DFT results

MACE-MPA-0 (machine-learned potential) predicts that orthorhombic NiGe (biaxially strained by +1.6% in the (010) plane) (remark: without LO-TO splitting) has a highest zone-center phonon of 247 cm-1.
HSE06 gives Na6OSe2 (space group P-3m1) a formation energy of -1.1 eV/atom.
SevenNet-0 (machine-learned potential) predicts that BaLuB2O6 (space group R-3) has a lowest optical phonon at the zone centre (negative if imaginary) of 59.26 cm⁻¹.
HSE06 predicts that PbHg2ZnTe4 (space group R3m) (cell parameters taken from CdHg2ZnTe4) has a computed smallest direct gap of 1.096 eV.
r2SCAN+D4 gives Ba2BeN2 (space group I4/mmm) (remark: doubtful) a static dielectric constant of 34.
PET-OMat-S (machine-learned potential) predicts that Li2Ni4AsP3 (space group Amm2) has a transverse speed of sound in a polycrystal of 2.563 km/s and an elastic Debye temperature of 360.0 K.
HSE06 predicts that NbCoSi2 (space group P4/nmm) has a density of states within about 0.2 eV of the Fermi level of 0.289 states/eV per atom, a shear modulus (Hill average) of 141.4 GPa, a Young's modulus (Hill average) of 342.1 GPa, an elastic constant C11 of 360.5 GPa, an elastic constant C12 of 146.6 GPa and an elastic constant C13 of 114.5 GPa.
r²SCAN predicts that RhPt3 (space group Pmmm) has a volume of 15 Å³/atom.
r²SCAN predicts that Mg2SnGeN4 (space group Pmn21) (uniaxial strain ∥ [100]: -1%) (remark: without LO-TO splitting) has a highest zone-center phonon of 734 cm-1.
TM gives LiO (space group P42/mnm) a computed smallest direct gap of 3.614 eV. In experiments on LiO (P63/mmc), the optical gap is 3.0 eV (powder, 295 K, UV/Vis diffuse reflectance).
PBEsol predicts that K2H2SSe (space group Pm) has a bulk modulus of 15 GPa.
MS-PBEl predicts that PtS (space group P42/m) has a computed smallest direct gap of 0.363 eV. In the lab, PtS (P42/mmc) shows an optical gap of 0.8 eV (298 K).
HISS predicts that half-Heusler MgPtSb (space group F-43m) has a computed band gap of 0.0 eV.
PBEsol predicts that BaMgRh2N2 (space group P4/mmm) (remark: without LO-TO splitting) has a highest zone-center phonon of 839 cm-1.
PBEsol predicts that Ti2MoVN4 (space group P3m1) (cell parameters taken from Cr2MoVN4) has a lowest optical phonon at the zone centre (negative if imaginary) of 178.9 cm⁻¹.
r2SCAN+rVV10 predicts that Y2RuNiZn (space group Imm2) (biaxially strained by +2% in the (001) plane) has a density of states within about 0.2 eV of the Fermi level of 0.673 states/eV per atom, an energy relative to the unstrained cell of 7.093 meV/atom and a mean in-plane stress, positive in tension of 2.817 GPa.
AM05 gives Al4PSb3 (space group Amm2) (remark: doubtful: it includes the strain energy of another functional's geometry) a formation energy of -0.1 eV/atom.
optB88-vdW predicts that Ag2NaLiZn2Se4 (space group C222) has an electron effective mass of 0.17 m_e.
r²SCAN predicts that D022 TaPt3 (remark: without LO-TO splitting) has a highest zone-center phonon of 170 cm-1.
PBEsol predicts that LiAg3TiSe3S (space group R3m) has an electron effective mass of 1.56 m_e.
SG4 predicts that Zr2Nb2CN (space group P2/m) (cell parameters taken from Zr2Mo2CN) has a computed band gap of 0.0 eV.
HISS gives HfTiNS (space group R3m) a volume of 13 Å³/atom.
r2SCAN0 gives SrB2PtO6 (space group R-3) (biaxially strained by +2% in the (11-20) plane) a computed band gap of 5.0 eV.
HSE06 predicts that Cs3PO2S2 (space group Imm2) has a computed band gap of 4.2 eV.
HSE06 gives CaCuGeSi2 (space group I4mm) (on the lattice of CaPtGeSi2) a computed band gap of 0.0 eV.
LDA gives KNaN2Cl (space group C2/m) a volume of 18 Å³/atom.
PBEsol predicts that LaPt2Ge2 (space group I4/mmm) (cell parameters taken from LaFe2Ge2) has a lowest optical phonon at the zone centre (negative if imaginary) of 68.02 cm⁻¹.
r2SCAN+rVV10 gives Ba3PtO4 (space group I4/mmm) a formation energy of -2.4 eV/atom.
HSE06 gives Al4GeO8 (space group C2/m) a computed smallest direct gap of 6.011 eV.
mBEEF gives MgScIrRh (space group F-43m) a volume of 16 Å³/atom.
rev-vdW-DF2+SOC predicts that FePtNi2N (space group P4/mmm) (remark: not the ground state) has a magnetic moment of 0.0 μB/atom.
MS1 predicts that MgPtPd2 (space group P4/mmm) has a volume of 15 Å³/atom.